Simulation summary

* WMo11 intermetallic (#71), Vac(Mo)⁰ (site 3 of 5), 24-atom cell: DFT (LDA) density of states N(E) averaged over approximately EF ± 0.4 eV 0.703 states/eV per atom
* nickel vanadium selenide NiV2Se6 (#12), Hf(V), 1 in 6: optB88-vdW density of states N(E) averaged over approximately EF ± 0.4 eV 0.382 states/eV per atom
* Ba2AgZn3In4 (P-4m2), neutral Ba-on-In antisite (site 2 of 3), 30-atom cell: DFT-HSE06 density of states N(E) averaged over approximately EF ± 0.4 eV 0.463 states/eV per atom
* hafnium titanium nitride Hf3TiN4 (#12), C(N) (site 1 of 5), 1 in 24: DFT-PBEsol density of states N(E) averaged over approximately EF ± 0.4 eV 0.346 states/eV per atom
* CoPtNi2 (I-4m2), neutral Co vacancy, 32-atom cell: DFT-PBEsol density of states N(E) averaged over approximately EF ± 0.4 eV 1.330 states/eV per atom, spin polarisation near the Fermi level -51.83 %, total spin moment ms of the cell 26.47 μ_B, largest local spin magnetic moment μ_spin 1.905 μ_B
* YbCu4Cd intermetallic (#216): DFT (LDA) (remark: doubtful) density of states N(E) averaged over approximately EF ± 0.4 eV 0.483 states/eV per atom
* Pd3In intermetallic (#59), Hg(In), 1 in 8: DFT-HSE06 density of states N(E) averaged over approximately EF ± 0.4 eV 0.290 states/eV per atom
* Rh3Co4 intermetallic (#139): DFT-PBEsol density of states N(E) averaged over approximately EF ± 0.4 eV 1.392 states/eV per atom, spin polarisation near the Fermi level -16.25 %, largest local spin magnetic moment μ_spin 1.731 μ_B
* niobium sulfide Nb3S (#223): DFT-r2SCAN density of states N(E) averaged over approximately EF ± 0.4 eV 0.509 states/eV per atom, arithmetic mean of the Voigt and Reuss shear moduli 79.38 GPa, E_VRH 206.3 GPa, elastic stiffness constant C11 279.7 GPa, elastic stiffness constant C12 117.7 GPa, elastic stiffness constant C44 78.31 GPa
* La4Al3InO4 (I4mm): DFT-r2SCAN density of states N(E) averaged over approximately EF ± 0.4 eV 0.408 states/eV per atom, formation energy referenced to the P4/nmm phases of LaInO and LaAlO 1.717 meV/atom
* ZrNb2N3 (R32), neutral Zr vacancy, 48-atom cell: DFT-HSE06 density of states N(E) averaged over approximately EF ± 0.4 eV 0.254 states/eV per atom
* Ca5GaGe2 (I4/mcm): DFT-r2SCAN density of states N(E) averaged over approximately EF ± 0.4 eV 0.596 states/eV per atom
* CaY2HfAs4 (P2/m), Ta substituting for Hf, 1 in 4: DFT-HSE06 density of states N(E) averaged over approximately EF ± 0.4 eV 0.129 states/eV per atom
* SSe3Y4 (#221), Bi(Y) (next to 6 Se), 1 in 16: DFT-PBEsol (remark: doubtful: the average over energy may be far from the value at the Fermi level itself, and can even change the other way) density of states N(E) averaged over approximately EF ± 0.4 eV 0.493 states/eV per atom
* Ta5Ti3C8 (C2/m): DFT-HSE06 density of states N(E) averaged over approximately EF ± 0.4 eV 0.242 states/eV per atom
* strontium cobalt iridium oxide Sr3CoIrO6 (#167): DFT-r2SCAN (remark: doubtful: the run may have ended in a false, metastable or unconverged electronic or spin state) density of states N(E) averaged over approximately EF ± 0.4 eV 0.383 states/eV per atom, spin polarisation near the Fermi level -84.75 %, largest local spin magnetic moment μ_spin 2.708 μ_B; vs measured: ordered moment = 3.6 μB (for Co, 4 K, neutron powder diffraction)
* potassium tantalum tin oxide K2TaSnO6 (#225), O(i)⁰, 30-atom cell: DFT-r2SCAN (remark: doubtful: the average over energy may be far from the value at the Fermi level itself, and can even change the other way) density of states N(E) averaged over approximately EF ± 0.4 eV 0.522 states/eV per atom
* LaInO (P4/nmm), neutral H interstitial, 24-atom cell: HSE12s+SOC density of states N(E) averaged over approximately EF ± 0.4 eV 0.328 states/eV per atom
* CoCuIn intermetallic (#63), Pt(Co), 1 in 8: HSE12s density of states N(E) averaged over approximately EF ± 0.4 eV 0.261 states/eV per atom, spin polarisation near the Fermi level -0.57 %, total spin moment ms of the cell 1.967 μ_B, largest local spin magnetic moment μ_spin 2.037 μ_B
* NbWV2S8 (Pmm2): HSE06+D3(BJ) density of states N(E) averaged over approximately EF ± 0.4 eV 0.114 states/eV per atom, spin polarisation near the Fermi level -25.22 %, largest local spin magnetic moment μ_spin 1.439 μ_B
* SrSi2 (R-3m): DFT-PBEsol density of states N(E) averaged over approximately EF ± 0.4 eV 0.209 states/eV per atom
* Y2Pt4AgAl3 intermetallic (#115), Zn(Al) (8-fold site), 16.7% Zn: DFT-PBEsol density of states N(E) averaged over approximately EF ± 0.4 eV 0.425 states/eV per atom
* Fe3Pt2Ni7 intermetallic (#123), Co(Ni) (next to 4 Fe and 8 Ni), 1 in 28: r2SCAN+rVV10 density of states N(E) averaged over approximately EF ± 0.4 eV 0.591 states/eV per atom, spin polarisation near the Fermi level -57.79 %, total spin moment ms of the cell 64.3 μ_B, largest local spin magnetic moment μ_spin 3.345 μ_B
* lanthanum zirconium silicide LaZr15Si8 (#44): mBEEF density of states N(E) averaged over approximately EF ± 0.4 eV 0.636 states/eV per atom